DFT results

crystal & symmetry & functional & formation energy [eV per atom] & observed \\
\hline
PdZr & Cmcm, no. 63 & DFT-PBEsol & -0.7 & PdZr (Cm): formation enthalpy -122.6 kJ/mol (high-temperature mixing calorimetry at 1400 K) \\
B2 iron monoaluminide & - & vdW-DF-cx & -0.3 & formation enthalpy -50 kJ/mol (thermochemical measurement) \\
Pb₂VO₈Se₂Cl & P2₁, no. 4 & vdW-DF2 & -1.5 & - \\
indium fluoride & R3̄c, no. 167 & DFT-PBEsol & -2.5 & formation enthalpy -1189 kJ/mol \\